formula & symmetry & functional & remark & result & observed \\
\hline
hexagonal ordered Mg0.75Cd0.25 & P6_3/mmc & vdW-DF2 & - & mean atomic volume 23 Å^3/atom & - \\
monoclinic nickel thiophosphate & C2/m & revTPSS & it relaxed far from the starting structure & calculated min. direct gap 1.23 eV & band gap 1.6 eV \\